alpha-WB (uniaxially strained by +4.5% along [100]) was studied in AM05, where its volume equals 10.4 Å³ per atom. When unstrained WB (I41/amd) is measured, the volume is 10.27 Å³/atom (diffraction).
tetragonal SnGa2Te [I-42d, tetragonal] was studied in vdW-DF2, where its volume equals 34.9 Å³ per atom.
Sc4NiPt2Cu [R-3m] was studied in DFT-r2SCAN, where its volume equals 17.1 Å³ per atom.
hexagonal Pd6ScSi2 [P-62m, hexagonal] was studied in r²SCAN-L, where its volume equals 15.2 Å³ per atom.